DFT results

Ni<sub>4</sub>Cu<sub>3</sub>BiO<sub>12</sub> (space group Im-3) by r²SCAN -> atomic volume 9.3 A^3/atom
BiRhSr (space group Pnma) by r²SCAN+rVV10 -> atomic volume 24.9 A^3/atom
Os2Sn3 (space group Pbcn) by r²SCAN -> atomic volume 19.3 A^3/atom
Sb<sub>8</sub>Te<sub>9</sub> (space group R-3m) by r²SCAN+rVV10 -> atomic volume 32.5 A^3/atom; vs experiment: volume 31.85 Å³/atom (293 K, diffraction)
Dy<sub>2</sub>CF<sub>2</sub> (space group P-3m1) by r²SCAN+rVV10 -> atomic volume 14.5 A^3/atom
BaGeSi3O9 (space group P-6c2) by r²SCAN -> atomic volume 12.9 A^3/atom
AlCoFeMn (space group F-43m) by r²SCAN -> atomic volume 11.9 A^3/atom
chalcopyrite InLiSe<sub>2</sub> by HSE06+D3 -> atomic volume 24.7 A^3/atom
Sr2Mg3H10 (space group C2/m) by r²SCAN -> atomic volume 11.4 A^3/atom
ZnIr<sub>2</sub>Hf (space group Fm-3m) by r²SCAN -> atomic volume 15.4 A^3/atom
Ho<sub>2</sub>O<sub>6</sub>S (space group C2/c) by r²SCAN+rVV10 -> atomic volume 11.4 A^3/atom
Co<sub>9</sub>Lu<sub>2</sub>Dy (space group R-3m) by PBEsol -> atomic volume 13.5 A^3/atom
ZrCu<sub>2</sub>Sr<sub>2</sub>Se<sub>5</sub> (space group C2/m) by r²SCAN+rVV10 -> atomic volume 23.0 A^3/atom
Y4BiTe3 (space group R-3m) by r²SCAN+D4 -> atomic volume 29.6 A^3/atom
KLiSO4 (space group Pna21) by r²SCAN -> atomic volume 13.9 A^3/atom; vs experiment: KLiSO4 (P63): volume 14.12 Å³/atom (diffraction)
Ge2Te3 (space group P-31m) by HSE06+D3 -> atomic volume 27.3 A^3/atom